Computed values

HSE06 gives Ba$_2$ScTaS$_6$(11$\bar{2}$0) (R$\bar{3}$) (14.1 Å film) a computed smallest direct gap of 1.722 eV.

GGA-PBEsol gives ordered Cd$_{0.5}$Hg$_{0.5}$Se$_{0.5}$Te$_{0.5}$(11$\bar{2}$0) (R3m) (6.7 Å film) a computed smallest direct gap of 0.915 eV.

HSE06@PBE gives rutile SnO2 (P42/mnm) a computed smallest direct gap of 2.473 eV. Measurements on it find a band gap of 3.5 eV (approximate).

GLLB-SC predicts that ordered Ge$_{0.25}$Si$_{0.75}$(1 0 0) (C2/m) (19.0 Å film, hydrogen-capped) has a computed smallest direct gap of 1.374 eV.

HSE06@PBE gives ordered Si$_{0.25}$Ge$_{0.75}$(11$\bar{2}$0) (R3m) (4.0 Å film, hydrogen-capped) a computed smallest direct gap of 2.758 eV.

r2SCAN+D4 predicts that alpha-thorium silicate(1 1 0) (10.1 Å film) has a computed smallest direct gap of 4.745 eV.

AM05 gives diamond-cubic germanium(1 1 0) (Fd$\bar{3}$m) (10.2 Å film, hydrogen-capped) a computed smallest direct gap of 0.883 eV.

HSE06@PBE predicts that a sheet of SnHfO3 (R-3) (1 layer) has a computed smallest direct gap of 5.077 eV.

HSEsol predicts that B1 magnesium oxide(0 0 1) (17.0 Å film) has a computed smallest direct gap of 5.041 eV. In the lab, bulk MgO (rocksalt, Fm-3m) shows a band gap of 7.5 eV (direct).

HSE06@PBE gives ordered In$_{0.5}$Ga$_{0.5}$N(1 1 0) (I$\bar{4}$2d) (3.4 Å film) a computed smallest direct gap of 2.656 eV. When In0.5Ga0.5N (alloy, wurtzite, P63mc) is measured, the band gap is 1.75 eV (film, 295 K, optical absorption).

optB88-vdW gives ordered Cd$_{0.5}$Zn$_{0.5}$Se$_{0.25}$Te$_{0.75}$ (R3m) a computed smallest direct gap of 0.415 eV.

GGA-PBE predicts that monoclinic InGaO$_3$(1 0 0) (C2/m) (6.3 Å film) has a computed smallest direct gap of 2.004 eV. Experimentally, bulk InGaO3 (β-Ga2O3 type, C2/m) has a band gap of 3.3 eV (approximate).

TPSS gives Ga2Al3P2As3 (Imm2) a computed smallest direct gap of 1.474 eV.

HSEsol predicts that a (0001) film of AgCu3O2 (about 12 Å thick (on the ordered crystal's own axes), with Se for the outermost O) has a computed smallest direct gap of 2.184 eV.

vdW-DF-cx gives a two-dimensional crystal of Bi$_2$Te$_3$ (bismuth telluride) (R$\bar{3}$m) (2 layers) a computed smallest direct gap of 0.583 eV. Experiment gives bulk Bi2Te3 (R-3m) a smallest direct gap of 0.18 eV.

HSE06 gives a two-dimensional crystal of ordered GeS$_{0.25}$Se$_{0.25}$Te$_{0.5}$ (P2$_1$/m) (1 layer) a computed smallest direct gap of 1.201 eV.

GGA-PBE gives the (010) surface of HfZrO4 (P21/m) (3.6 Å film) a computed smallest direct gap of 3.816 eV.

HSE06 predicts that In$_3$P$_2$Sb(11$\bar{2}$0) (P3m1) (8.7 Å film) has a computed smallest direct gap of 1.544 eV.

SCAN predicts that NaSbSeTe(11$\bar{2}$0) (R3m) (8.4 Å film) has a computed smallest direct gap of 1.328 eV.

LDA gives the (110) surface of zinc-blende HgSe (F-43m) (17.4 Å film) (remark: doubtful: the gap is so narrow that the bands may be crossed or inverted) a computed smallest direct gap of 0.056 eV. Measurements on bulk HgSe (F-43m) find a band gap of 0.0 eV (zero-gap material).

GGA-PBEsol gives zinc-blende hafnium carbide(1 1 0) (7.1 Å film) a computed smallest direct gap of 0.360 eV.

PBE0@PBE predicts that AgP$_2$BiSe$_6$ (R$\bar{3}$) (remark: doubtful: the k-mesh, or the interpolation on it, may be too coarse) has a computed smallest direct gap of 2.549 eV. In the lab, it shows a smallest direct gap of 1.67 eV (20 K, micro-thermoreflectance).

HSE06@PBE predicts that a (100) film of ZrO2 (about 9 Å thick, with Hf for the outermost Zr) has a computed smallest direct gap of 5.072 eV.

r2SCAN0+D4 predicts that the (11-20) surface of In2GaAl2P5 (R3m) (8.0 Å film) has a computed smallest direct gap of 3.240 eV.

HSE06@PBE predicts that scheelite lanthanum niobate(0 0 1) (11.5 Å film) has a computed smallest direct gap of 6.017 eV. In the lab, bulk LaNbO4 (monoclinic fergusonite, C2/c) shows a band gap of 4.35 eV (powder, UV-vis diffuse reflectance).

GGA-PBE gives ordered Zr$_{0.5}$Ti$_{0.5}$O$_2$ (C2/m) a computed smallest direct gap of 2.905 eV. As measured, Zr0.5Ti0.5O2 (alloy, Pbcn) has a band gap of 3.65 eV (diffuse reflectance at room temperature).

rVV10 predicts that a two-dimensional crystal of ordered HfS$_{1.5}$Se$_{0.5}$ (Cm) (2 layers) has a computed smallest direct gap of 0.812 eV.

HSE06@PBE gives the (10-10) surface of MgZnO2 (R-3m) (5.2 Å film) a computed smallest direct gap of 2.295 eV. Measurements on MgZnO2 (alloy, P63mc) find a band gap of 4.5 eV (film).

GGA-PBE predicts that a (1 1 0) slab of orthorhombic tridymite (silica) (C222$_1$) (4.4 Å film) has a computed smallest direct gap of 5.367 eV. Measurements on bulk SiO2 (P42/mnm) find an optical gap of 8.75 eV (single crystal, 290 K, optical absorption threshold).

HSE06@PBE gives a two-dimensional crystal of ordered BiSbS$_{1.5}$TeSe$_{0.5}$ (Cm) (1 layer) a computed smallest direct gap of 1.309 eV.

GGA-PBEsol gives ordered In$_{0.5}$Ga$_{0.5}$P$_{0.5}$Sb$_{0.5}$(11$\bar{2}$0) (R3m) (6.3 Å film) (remark: doubtful: the gap is so narrow that the bands may be crossed or inverted) a computed smallest direct gap of 0.200 eV.

HSEsol predicts that Pb$_4$SnSe$_5$ (I4/mmm) (remark: doubtful: the k-points may have missed a band edge, or a crossing of bands) has a computed smallest direct gap of 0.264 eV.